Computed values

r²SCAN predicts that TaHfO4 (P-42_1m, #113) has a crystallographic density Dx of 9.661 g/cm^3, a mean nearest-neighbour (NN) spacing of 2.036 Å, a unit-cell parameter a of 4.845 Å, a lattice constant c of 6.202 Å and a mean bond length between the Ta site and its 6 nearest neighbours of 2.037 Å.

PBEsol predicts that CoReGe (P-62m, #189) has a c13 of 186.2 GPa, a c33 of 413.1 GPa, a c44 of 118.9 GPa, a largest atomic spin magnetic moment of 0.393 μB, an isotropic Poisson ratio (VRH) of 0.310 and a polycrystalline longitudinal elastic wave velocity vl of 5.530 km s⁻¹.

AM05+SOC gives WUB4 (Cmmm, #65) ((001)-plane biaxial strain: +2%) a density of states within about 0.4 eV of the Fermi energy of 0.829 states/eV per atom and a largest magnitude of the atomic orbital moment μL of 0.429 μB.

r²SCAN predicts that ZrNb4C4 (I4/m, #87) (lattice parameters set to Hf4ZrC4 values) has a mean nearest-neighbour (NN) spacing of 2.141 Å and a mean bond length between the Nb site and its 5 nearest neighbours of 2.285 Å.

SevenNet-l3i5 (machine-learned potential) predicts that AlPtCoMn (F-43m, #216) ((110)-plane biaxial strain: -1%) has a strain-induced change in total energy of 1.811 meV/atom and a mean in-plane stress σ∥ (positive = tensile) of -2.202 GPa.

MACE-MPA-0 (machine-learned potential) predicts that Ti2SiMoC4 (P3m1, #156) has a ΔEf of -0.02 eV atom⁻¹.

LDA gives WHfSi (P-62m, #189) a density of states within about 0.2 eV of the Fermi energy of 0.959 states/eV per atom.

SevenNet-0 (machine-learned potential) predicts that Sr5Cd (P4/mmm) has an average volume per atom of 47.8 Å3/atom.

BEEF-vdW gives BiIn3Cu2 (Fmm2, #42) an average volume per atom of 22.5 Å3/atom.

SCAN+rVV10 gives Pb2SeS (P-4m2, #115) a CBM effective mass of 0.43 mₑ.

r²SCAN predicts that Zn7Hf6 (R-3m, #166) has a c33 of 186.5 GPa, a c44 of 59.45 GPa, an isotropic Poisson ratio (VRH) of 0.279, a polycrystalline longitudinal elastic wave velocity vl of 4.199 km s⁻¹, a polycrystalline transverse sound velocity of 2.326 km s⁻¹ and a Debye temperature from elastic wave velocities of 298.8 K.

r2SCAN+rVV10 predicts that chromium monosulfide (CrS) (P6_3/mmc, #194) (remark: not the ground state) has a density of states within about 0.2 eV of the Fermi energy of 0.420 states/eV per atom, a spin polarization near EF of 70.56 % and a largest atomic spin magnetic moment of 3.814 μB. As measured, CrS (C2/c) has an ordered moment of 3.4 μB (for Cr, 77 K).

SCAN gives ZnCu2Sc (P4/mmm, #123) a density of states within about 0.2 eV of the Fermi energy of 0.451 states/eV per atom and a mean magnitude of the group velocity on the Fermi surface of 6.165 10⁵ m/s.

r²SCAN gives SrBiFeNbO6 (R3) (-2.25% biaxial strain in the (0001) plane, other dimensions held) a net magnetization of 0.40 μB per atom.

SevenNet-l3i5 (machine-learned potential) gives Ru3Nb (I4/mmm, #139) (-1.2% axial strain in the [001] direction) an average volume per atom of 15.0 Å3/atom.

GFN1-xTB (tight binding) gives Ga5PAs4 (Imm2) (+3% biaxial strain in the (001) plane) an average volume per atom of 24.4 Å3/atom.

HSE06 gives Mg3Cu4Sn (I4/mmm) a ΔEf of -0.11 eV atom⁻¹.

M11-L gives Ag2Te2Se (C2/m, #12) a computed bandgap of 0.00 eV.

r²SCAN predicts that tricalcium tungstate (Ca3WO6) (P2_1/c, #14) ((100)-plane biaxial strain: +1%) has an average volume per atom of 13.1 Å3/atom. In the lab, unstrained Ca3WO6 (P21/c) shows a volume of 12.91 Å³/atom (diffraction).

r²SCAN predicts that cubic bismuth pyrostannate (uniaxial strain ∥ [110]: +2%, transverse dimensions constant) has a strong optical absorption onset E_onset at 10 μm⁻¹ of 3.904 eV, a reflectance at 589 nm of 17.54 %, an index of refraction at 589 nm of 2.441, an imaginary refractive index (589 nm) of 0.000, an index of refraction at 193 nm of 1.921 and an imaginary refractive index (193 nm) of 1.968.

MACE-MPA-0 (machine-learned potential) gives Fe3As2O8 (P-1, #2) a bulk modulus B of 61 GPa.

MACE-MPA-0 (machine-learned potential) predicts that Mg3CuO4 (R-3m) has an average volume per atom of 9.7 Å3/atom.

r²SCAN predicts that CdZn2Mg2Se4Te (Cm, #8) (R3m-ordered, unlike-pair fraction 40%) has an average volume per atom of 26.7 Å3/atom.

PET-OMat-S (machine-learned potential) predicts that RuZrWN2 (R3m) has a ΔEf of -0.51 eV atom⁻¹.